Calculated properties

compound; symmetry; case; theory; remark; result; experiment
SrSiN2; P21/c; -; DD-r²SCANH with spin-orbit coupling; -; smallest vertical gap relative to the band gap E_g, both from DD-r2SCANH 0.15 eV; -
SrNi4O8; R-3m; -; r²SCAN+U, with HSE06's ε∞; -; maximum phonon frequency ω_max at Γ (with NAC) 673 cm-1; -
(061) ThAl4Si2 surface; Cmmm; -; r2SCAN; -; E_surf 1.03 J/m2; -
Ga2AlN3; Imm2; -; DD-r²SCANH with spin-orbit coupling; -; computed energy gap 4.39 eV; Ga2AlN3 (alloy, P63mc): band gap 4.09 eV (film, photoluminescence peak)
BaGa2SiS6; P1; -; HSE06; -; "phonon thermal conductivity along a at room temperature from the BTE with HSE06 force constants 0.76 W/m·K; lattice thermal conductivity along the b axis at room temperature from the Boltzmann transport equation with HSE06 0.84 W/m·K; lattice thermal cond. κ_latt ∥ c (T = 300 K, HSE06, Boltzmann eq.) 0.79 W/m·K; Λ at κ_cum/κ_L = 0.5 (HSE06 phonon BTE, 300 K) 13.0 nm; isotropic average of κ_l at room temperature in the absence of isotopic disorder (HSE06 Boltzmann transport calculation) 0.82 W/m·K; proportion of heat-carrying phonon scattering due to 4-phonon interactions at room temperature (Peierls-Boltzmann equation, HSE06 hybrid functional) 14.0 %"; -
RhSn; P213; -; PBEsol; -; "ρ 10.91 g/cc; E_hull (compound itself excluded from the hull) -46 meV/atom; DOS(E_F) 0.23 per eV per atom"; -
Y2GaS; Cmcm; -; r²SCAN+rVV10; -; total magnetic moment per atom 0.00 μ_B/atom; -
ZrN; P63/mmc; -; r2SCAN; -; "ρ 7.23 g/cc; E_hull (compound itself excluded from the hull) -92 meV/atom; cohesive energy E_c 7.19 eV per atom; DOS(E_F) 0.10 per eV per atom"; "ZrN (NaCl type, Fm-3m): cohesive energy 7.52 eV per atom; ZrN (cubic, Fm-3m): density 7.3 g/cm³ (293 K)"
Co2Ni4Cu; R-3m; -; r2SCAN; -; "modulus of rigidity 95 GPa; Young's modulus of elasticity 247 GPa"; -
Rb3BS3; P21/c; -; r2SCAN; -; B_0 17 GPa; -
LiTaNb2; Cmmm; -; r2SCAN; -; B_0 88 GPa; -
Be2(BO3)F; R-3c; -; r2SCAN; -; "ρ 2.24 g/cc; E_hull (compound itself excluded from the hull) -54 meV/atom; cohesive energy E_c 6.32 eV per atom"; -
Ca2Pd4In3; Cmce; -; r2SCAN; -; atomic volume 20.6 Å³ per atom; -
CsSrBr3; Pnma; -; r2SCAN; -; "ρ 3.72 g/cc; E_hull (compound itself excluded from the hull) -1 meV/atom; cohesive energy E_c 3.59 eV per atom"; -
ErSc(BO3)2; R-3; -; Boltzmann equation in r²SCAN; -; "wave-like tunneling fraction of the lattice thermal conductivity at room temperature from the Boltzmann transport equation with r2SCAN 3.80 %; anisotropy factor κ_lat(max)/κ_lat(min) at room temperature from the BTE with the r2SCAN meta-GGA 1.18; lowest directional κ_L at room temperature (r2SCAN, phonon BTE) 7.27 W/m·K; mean fractional phonon linewidth at room temperature from r²SCAN Boltzmann transport calculations 1.72 %; average lattice thermal conductivity at room temperature (r2SCAN) 8.13 W/m·K"; -
Sc4GeS3; Cmmm; spin-orbit: if heavy; phonons alone in r²SCAN, at 300 K; -; "phonon contribution to the electrical resistivity at room temperature at the r2SCAN level, with any spin-orbit coupling (SOC) correction included 22.41 μΩ-cm; electron mean free path λ at room temperature (r2SCAN, with any SOC correction) 7.2 nm"; -
(100) Ti3NbO8 surface; P2/m; -; r²SCAN+rVV10; -; E_surf 1.12 J/m2; -
NiAs-type MgTe; P63/mmc; -; DD-r²SCANH with spin-orbit coupling; -; smallest vertical gap relative to the band gap E_g, both from DD-r2SCANH 1.43 eV; -
Sr3GaP3; Cmce; -; r²SCAN+rVV10; -; enthalpy of formation -1.20 eV per atom; -
Sr2CuSb2O8; C2/m; -; r²SCAN+U; -; "modulus of rigidity 34 GPa; Young's modulus of elasticity 93 GPa"; -
ZnIn2Se4; P-3m1; temperature: 300; HSE06+D3; -; "phonon thermal conductivity in the direction of highest conductivity at room temperature from HSE06 Boltzmann transport calculations 4.98 W/m·K; isotropic average of κ_l at room temperature in the absence of isotopic disorder (HSE06 Boltzmann transport calculation) 3.69 W/m·K; proportion of heat-carrying phonon scattering due to 4-phonon interactions at room temperature (Peierls-Boltzmann equation, HSE06 hybrid functional) 11.6 %; Λ at κ_cum/κ_L = 0.5 (HSE06 phonon BTE, 300 K) 35.4 nm; phonon thermal conductivity along a at room temperature from the BTE with HSE06 force constants 4.98 W/m·K; lattice thermal conductivity along the b axis at room temperature from the Boltzmann transport equation with HSE06 4.98 W/m·K"; -
La2Ni2Rh; Immm; -; r2SCAN; -; "ρ 8.46 g/cc; E_hull (compound itself excluded from the hull) 51 meV/atom; cohesive energy E_c 4.96 eV per atom; DOS(E_F) 0.85 per eV per atom"; -
LiLa2OsO6; P21/c; -; HSE06; -; computed energy gap 2.40 eV; -
Gd2AsO5; P4/n; -; HSE06; without scattering by spins; "phonon thermal conductivity along a at room temperature from the BTE with HSE06 force constants 3.84 W/m·K; lattice thermal conductivity along the b axis at room temperature from the Boltzmann transport equation with HSE06 3.84 W/m·K; lattice thermal cond. κ_latt ∥ c (T = 300 K, HSE06, Boltzmann eq.) 4.54 W/m·K; isotropic average of κ_l at room temperature in the absence of isotopic disorder (HSE06 Boltzmann transport calculation) 4.10 W/m·K; phonon thermal conductivity in the direction of highest conductivity at room temperature from HSE06 Boltzmann transport calculations 4.54 W/m·K"; -
NiVTe2; Pmna; -; r2SCAN; -; "ρ 6.57 g/cc; E_hull (compound itself excluded from the hull) 14 meV/atom; cohesive energy E_c 3.88 eV per atom; DOS(E_F) 0.18 per eV per atom"; -
Ba2MnCd2As2O2; I4/mmm; -; r2SCAN; -; "maximum local moment m_max 4.09 μ_B; saturation magnetization 0.00 T; min(E_non-FM) − E_FM -37 meV per magnetic atom"; -
LiSr3TaO6; R-3c; -; r2SCAN; -; "ρ 5.85 g/cc; E_hull (compound itself excluded from the hull) -19 meV/atom; cohesive energy E_c 5.99 eV per atom"; -
ScGe; Cmcm; (111) surface; r2SCAN; -; E_surf 1.07 J/m2; -
CaCo2P2; I4/mmm; -; r2SCAN; the magnetic order is undecided; "maximum local moment m_max 0.74 μ_B; saturation magnetization 0.23 T; absolute value of the spin polarization at E_F 21 %; min(E_non-FM) − E_FM 4 meV per magnetic atom"; ordered moment 0.35 μB (single crystal, for Co, 4.2 K, zero-field 59Co NMR)
Li2RuO3; C2/m; -; r2SCAN; -; enthalpy of formation -1.72 eV per atom; -
SrMg2Sb2; P-3m1; -; r2SCAN; -; κ_L along the highest-κ direction at room temperature (r2SCAN, BTE) 7.80 W/m·K; -
Mn5O8; C2/m; -; r²SCAN+U, Reuss's bound at 300 K; -; Reuss bound on the bulk modulus at room temperature calculated with r²SCAN+U 146.4 GPa; -